Compound & Space group & Case & Theory & Remark & Result & lab value \\
\hline
indium mononitride (InN) & - & (11$\bar{2}$0)-oriented surface, 7.2 Å film & r2SCAN0 & - & E$_{vac}$ − E$_{VBM}$ 6.36 eV & - \\
TaWSi$_4$ & Cmmm & neutral Si vacancy defect (next to 5 Si, 3 Ta and 2 W), 36-atom cell, from the pure elements & r2SCAN+SOC & doubtful: it includes the strain energy of another functional's geometry & defect formation energy 2.98 eV & - \\
ZnSnAsSb & R3m & - & GGA-PBEsol & - & volume per atom 27.7 Å^3/atom & - \\
ordered Zr$_{0.5}$Ti$_{0.5}$Si & Pmn2$_1$ & (1 0 0)-oriented surface, 3.7 Å film & GGA-PBE & - & work function 4.02 eV & - \\
HfGeTe$_4$ & Cmc2$_1$ & neutral Te vacancy defect (site 2 of 4), 36-atom cell & PBE+D3(BJ) & - & mean radial displacement of the defect's first coordination shell (positive outward) -0.565 Å; greatest distance moved by any host atom 1.997 Å & - \\
ordered Ge$_{0.75}$Si$_{0.25}$O$_2$ & C2 & - & GGA-PBEsol & - & calculated VBM–CBM gap 3.59 eV & - \\
ScTi$_2$TaO$_8$ & I$\bar{4}$ & - & SevenNet-l3i5+D3(BJ) (machine-learned potential) & - & heat of formation -3.08 eV/atom & - \\
Si$_3$P$_4$ & P6$_3$/m & - & PET-OMAD-S (machine-learned potential) & - & volume per atom 21.2 Å^3/atom & - \\
L12 NiPt$_3$ & - & - & MEAM (force field) & - & volume per atom 14.1 Å^3/atom & - \\
In$_2$GaTe$_2$Se & P3m1 & substitutional Zn on the Ga site, 1 in 4 & r²SCAN & - & unit cell dimension a 4.243 Å; cell parameter along the c axis 10.37 Å; mean dopant–neighbour distance over the 6 closest atoms 2.851 Å; relative change in volume per atom -1.136 % & - \\
CdO & Fm-3m & Cr substituting for Cd, 12.5% Cr & GGA-PBEsol & doubtful: the moment doesn't fit the electron count, so bands are partly filled on this k-mesh & calculated gap between the highest occupied and lowest unoccupied levels 0.000 eV & - \\
AlGaCl6 & C2 & sheet, 1 layer & PBE+D4 & - & E$_{vac}$ − E$_{VBM}$ 7.96 eV & - \\
Sc$_2$In$_2$GaN$_5$ & R3m & substitutional O on the N site (next to 3 In and 3 Sc), 1 in 20 & GGA-PBEsol & - & unit cell dimension a 3.182 Å; cell parameter along the c axis 38.85 Å; mean dopant–neighbour distance over the 6 closest atoms 2.305 Å; relative change in volume per atom 0.028 % & - \\
zirconium(III) nitride (ZrN) & P6$_3$/mmc & - & GGA-PBEsol & - & volume per atom 12.3 Å^3/atom & ZrN (Fm-3m): volume 11.99 Å³/atom (diffraction) \\
platinous sulfide (PtS) & P4$_2$/mmc & (1 0 1)-oriented surface, 12.1 Å film & LAK & doubtful: it includes the strain energy of another functional's geometry & surface energy γ 0.88 J/m² & - \\
Mn$_3$Sn & P6$_3$/mmc & - & GGA-PBEsol & - & total magnetic moment per atom 1.26 Bohr magnetons per atom & - \\
MgZn$_5$O$_6$ & Cm & - & GGA-PBE & - & heat of formation -1.62 eV/atom & - \\
WSSe & R3m & 2D sheet, 2 layers & SCAN & doubtful & EA 4.75 eV & - \\
In$_2$AlGaO$_6$ & R3 & - & PBE+D3 & doubtful: it includes the strain energy of another functional's geometry & ΔE$_{mix}$ vs. R32 InAlO$_3$ and R32 InGaO$_3$ -1.798 meV/atom & - \\
elemental silicon (Si) & - & (1 1 1)-oriented surface, 18.9 Å film, hydrogen-capped & GGA-PBE & - & calculated direct band gap 1.562 eV & bulk Si (Fd-3m): smallest direct gap 3.4 eV (298 K, at Γ) \\
InGaO$_3$ & P6$_3$/mmc & substitutional N on the O site (3-fold site), 1 in 18 & PW91 & - & total spin moment per cell 1 μ_B; maximum spin magnetic moment on a single atom 0.831 μ_B & - \\
GeBi$_2$Te$_4$ & R3m & 2D sheet, 2 layers & rev-vdW-DF2 & doubtful & work function 5.52 eV & - \\
Al$_2$B$_3$As$_5$ & Cm & substitutional S on the As site (site 4 of 5), 1 in 15 & r²SCAN & doubtful: it includes the strain energy of another functional's geometry & substitution energy E$_{sub}$ 1.14 eV & - \\
PtNi3 & C2/c & (001) surface, 3.7 Å film & GGA-PBE & - & mean NN distance 2.438 Å; slab thickness d between the centres of the outermost atoms 1.868 Å; shortest interatomic distance 2.399 Å & - \\
IrCoSi$_4$ & R$\bar{3}$m & - & GGA-PBEsol & - & electronic DOS in a window of about ±0.2 eV centered on the Fermi energy 0.337 states/eV per atom & - \\
Ti$_3$CN$_2$ & P$\bar{3}$m1 & neutral H in an interstitial position, 48-atom cell, from the pure elements & r2SCAN+rVV10 & doubtful: it includes the strain energy of another functional's geometry & defect formation energy 1.73 eV & - \\
rutile tin(IV) oxide & - & (1 0 0)-oriented surface, 9.5 Å film & RPBE & - & E$_{vac}$ − E$_{VBM}$ 7.70 eV & SnO2 (P42/mnm): ionisation energy 7.9 eV \\
NbWCN & P3m1 & - & GGA-PBE & - & volume per atom 10.8 Å^3/atom & - \\
L12 Fe$_3$Pd & Pm$\bar{3}$m & (1 1 1)-oriented surface, 4.3 Å film & r²SCAN & - & work function 4.70 eV & - \\
wurtzite InAs & P63mc & (10-10) surface, 11.2 Å film & RPBE & - & E$_{vac}$ − E$_{VBM}$ 4.67 eV & InAs (F-43m): ionisation energy 5.31 eV (photothreshold) \\
NiAs-type CrSb & P63/mmc & (10-10) surface, 10.1 Å film & LDA & - & mean NN distance 2.640 Å; slab thickness d between the centres of the outermost atoms 9.008 Å; shortest interatomic distance 2.631 Å & - \\
Pt$_3$CuAl$_4$ & R3 & - & GGA-PBE & doubtful: it includes the strain energy of another functional's geometry & heat of formation -0.85 eV/atom & - \\